Calculated properties

BaPbSn2O6 (space group P4/mmm) by HSE03 → calculated minimum direct band gap 3.339 eV
hexagonal BN, shear strain of +2.25% between the [11-20] and [1-100] directions by GFN1-xTB (tight binding) → calculated minimum direct band gap 3.350 eV; vs measured: BN (hexagonal (h-BN), P63/mmc): smallest direct gap 6.4 eV (film, 300 K, photocurrent spectroscopy)